Simulation summary

Formula  Space group  System  Functional  V/N [Å^3/atom]  observed
MnPdGe2  P21/m  -  DFT-r2SCAN  16  -
triclinic copper gallium oxide (Cu2Ga2O5)  P-1, #2  -  DFT-r2SCAN  10  -
triclinic gallium niobium molybdenum oxide (GaNbMoO7)  P-1, #2  -  r2SCAN+rVV10  11  -
tetragonal MgGeBi2  I-42d, #122  -  r2SCAN+rVV10  34  -
rhombohedral intermetallic Sc2Mg3Co3  R-3m, #166  -  DFT-r2SCAN  17  -
tetradymite Bi2Te2S  -  ISPIN = 1  r2SCAN+rVV10  32  Bi2Te2S (R-3m): volume = 32.29 Å³/atom (diffraction)
BiPd2ZrS6  Pm  -  r2SCAN+rVV10  22  -
rhombohedral PdC (palladium monocarbide)  R-3m, #166  -  r2SCAN+rVV10  10  -
Ti2Nb3C  P-1  -  DFT-r2SCAN  16  -
YCo2Al2B  P4/mmm  -  DFT-r2SCAN  14  -
orthorhombic hafnium tungsten oxide (HfW2O5)  Cmcm, #63  -  r2SCAN+U  14  -
CuC5  Cmmm  -  r2SCAN+rVV10  13  -
monoclinic copper molybdenum oxide (Cu5MoO4)  P21/c, #14  -  DFT-r2SCAN  12  -
tetragonal barium zirconium nitride (BaZrN2)  P4/nmm, #129  -  DFT-r2SCAN  18  -
cubic intermetallic Ta3Cu  Pm-3n, #223  -  DFT-r2SCAN  17  -
Nb2Se5  R-3m  -  r2SCAN+rVV10  22  -